Computed values

crystal	space group	functional	remark	volume [Å³/atom]	measured
L10 NiFe	P4/mmm, no. 123	GGA-PBEsol	-	10.8	volume 11.49 Å³/atom (diffraction)
tetragonal Co3Pb2Al	I4/mmm, no. 139	GGA-PBEsol	-	15.0	-
orthorhombic TiTaCo4Ir2	Pmm2, no. 25	BEEF-vdW	doubtful	13.0	-
triclinic BeZnSe2	P1, no. 1	HSE	-	19.9	-